DFT results

[PBE] CdNiSe2 (cadmium nickel selenide) in R3m, (0001) biaxial strain, ε = +1.6%: electronic DOS in a window of about ±0.2 eV centered on the Fermi energy = 0.719 states/eV per atom, Fermi-surface average of v_F = 3.145 10⁵ m/s, spin polarization around the Fermi energy = -23.90 %, maximum spin magnetic moment on a single atom = 0.761 Bohr magnetons, strain energy = 2.463 meV/atom, average in-plane stress (σ_xx + σ_yy)/2 (tensile > 0) = 1.272 GPa
[r2SCAN] alpha-Sn in Fd-3m: volume per atom = 35 A^3/atom [lab value: volume 34.19 Å³/atom (diffraction)]
[PET-OMat-S (machine-learned potential)] Ge2Mg3N8Si2Sn in P1: Voigt–Reuss–Hill shear modulus = 78.20 GPa, VRH Young's modulus = 197.5 GPa, Voigt-Reuss-Hill Poisson ratio ν_VRH = 0.263, polycrystalline longitudinal elastic wave velocity v_l = 7.510 km s⁻¹, transverse wave speed c_T in a polycrystalline solid = 4.259 km s⁻¹, Θ_D (elastic) = 613.1 K
[HSE06] Mg2ScTaO6 (magnesium scandium tantalum oxide) in Pmm2: calculated minimum direct energy gap = 4.218 eV
[PBE] InGa3As2Sb2 in Cmm2, +1% biaxial strain in the (001) plane: strain energy = 1.201 meV/atom, average in-plane stress (σ_xx + σ_yy)/2 (tensile > 0) = 0.693 GPa
[PBE] hcp Ni (remark: without LO-TO splitting): ω_max(Γ) = 299 1/cm
[vdW-DF2] AlBIn2N4 in Cm: effective mass of electrons = 0.17 m_0
[TASK] ClPZn2 in P3m1: calculated bandgap energy = 0.8 eV
[PBE+D3(BJ)] SiSe2 in Ibam: lowest q = 0 optical phonon frequency ν_opt (minus sign if imaginary) = 56.31 1/cm, mean electronic dielectric constant ε_∞ = 5.618, n_∞ (orientational average) = 2.370
[r2SCAN] Hf3ZrN4 (hafnium zirconium nitride) in Imm2, -2% [010] uniaxial strain: calculated bandgap energy = 0.0 eV
[WC] Hf3N8Si3 in Pm: volume per atom = 13 A^3/atom
[PBE] HgZnS2 (mercury zinc sulfide) in R3m, under an applied pressure of 2 GPa: volume per atom = 23 A^3/atom
[RPBE] NdRu3Si2 (neodymium ruthenium silicide) in P6/mmm: electronic DOS in a window of about ±0.2 eV centered on the Fermi energy = 0.926 states/eV per atom
[PBE] LaYAl2O6 (lanthanum yttrium aluminum oxide) in R32, (0001) biaxial strain, ε = -2%: a-axis length = 5.255 Å, lattice constant c = 13.13 Å, mass density = 5.993 g/cm³, nearest-neighbor distance averaged over all atoms = 1.980 Å, smallest first-neighbour distance of lanthanum = 2.389 Å, d_max from La to its first coordination shell = 2.389 Å
[GFN1-xTB (tight binding)] Mo6SnS8 in R-3, +1.6% biaxial strain in the (10-10) plane: volume per atom = 19 A^3/atom [lab value: unstrained Mo6SnS8 (R-3): volume 18.54 Å³/atom (diffraction)]
[MACE-MPA-0 (machine-learned potential)] SrPbSn2O6 in Amm2 (remark: without LO-TO splitting): ω_max(Γ) = 697 1/cm
[PBE] Nb2C (niobium carbide) in P-3m1, under +0.75% shear between [11-20] and [0001]: electronic DOS in a window of about ±0.2 eV centered on the Fermi energy = 0.458 states/eV per atom, strain energy = 0.122 meV/atom, τ_shear = 0.341 GPa
[SCAN] NbW2Mo2 in Fmmm, +2% uniaxial strain along [100]: electronic DOS in a window of about ±0.2 eV centered on the Fermi energy = 0.454 states/eV per atom
[PET-OMat-S (machine-learned potential)] TiV2RuO6 in R3 (remark: without LO-TO splitting): ω_max(Γ) = 612 1/cm
[LDA] SnPt2ReS8 (tin platinum rhenium sulfide) in Cm: electronic DOS in a window of about ±0.4 eV centered on the Fermi energy = 0.357 states/eV per atom, spin polarization around the Fermi energy = 5.57 %, maximum spin magnetic moment on a single atom = 0.386 Bohr magnetons
[PET-OMAD-S (machine-learned potential)] Cd4CCl4 in I4/mmm (remark: without LO-TO splitting): ω_max(Γ) = 457 1/cm
[rSCAN] intermetallic Ni2AuIn3 in Cmmm: electronic DOS in a window of about ±0.2 eV centered on the Fermi energy = 0.493 states/eV per atom
[PET-OMat-S (machine-learned potential)] CsCl-type BeNi: volume per atom = 9 A^3/atom
[PET-MAD-S 1.6 (machine-learned potential)] M'-O4TaY in P2/c, +2.4% biaxial strain parallel to (001), zero out-of-plane strain: strain energy = 13.96 meV/atom, average in-plane stress (σ_xx + σ_yy)/2 (tensile > 0) = 7.088 GPa
[LDA] AlGa3O6 (aluminum gallium oxide) in R3, (0001) biaxial strain, ε = +3%: volume per atom = 10 A^3/atom
[r2SCAN] intermetallic NbW in Cmmm (remark: without LO-TO splitting): ω_max(Γ) = 231 1/cm
[PET-MAD-S 1.6 (machine-learned potential)] rock-salt CV: bulk modulus B = 248 GPa
[PBE] intermetallic HfZrNi2Sn2 in R3m, (11-20) biaxial strain, ε = +4.5%: strain energy = 51.72 meV/atom, average in-plane stress (σ_xx + σ_yy)/2 (tensile > 0) = 8.884 GPa
[MS2] Mn2SbPb in P-6m2, -1% biaxial strain in the (0001) plane: net magnetization = 1.7 Bohr magnetons per atom
[WC] TiTaC2 (titanium tantalum carbide) in P4/mmm, +2% [100] uniaxial strain: electronic DOS in a window of about ±0.2 eV centered on the Fermi energy = 0.301 states/eV per atom, Fermi-surface average of v_F = 6.800 10⁵ m/s, strain energy = 6.316 meV/atom, applied uniaxial stress (σ > 0 for tension) = 9.784 GPa
[PBEsol] ScGa2AlO6 (scandium gallium aluminum oxide) in P4/mmm: heat of formation = -1.6 eV per atom
[LDA] INa3O in Pm-3m, +2.4% biaxial strain parallel to (001), zero out-of-plane strain: calculated bandgap energy = 2.1 eV